Calculated properties

Calculations on a nanosheet of In3Se2S with LDA yield a computed minimum direct band gap of 1.516 eV. Calculations on Al3GaN4 in #215 with HSE06 yield a computed minimum direct band gap of 4.604 eV. Measurements on Al0.75Ga0.25N (alloy, wurtzite, P63mc) find a band gap of 5.25 eV (film, 300 K, deep-UV photoluminescence). Calculations on a nanosheet of BiSbS3 with HSE06@PBE yield a computed minimum direct band gap of 1.391 eV. Calculations on ZnMgTe2 in #160 with GW (G0W0 from PBE) yield a computed minimum direct band gap of 2.546 eV. Calculations on IF3 in #36 with LDA yield a computed minimum direct band gap of 1.674 eV. With PBE, we obtain for ZnMgO2 in #166 (+1.5% (0001) biaxial strain) a computed minimum direct band gap of 2.652 eV. Experimentally, ZnMgO2 (alloy, P63mc) has a band gap of 4.5 eV (film). With GW (G0W0 from PBEsol), we obtain for CsHClF in Ima2 (-1.5% biaxial strain in the (010) plane) a computed minimum direct band gap of 8.216 eV. With HSE06@PBE, we obtain for SnSi3O8 in R3m a computed minimum direct band gap of 5.160 eV.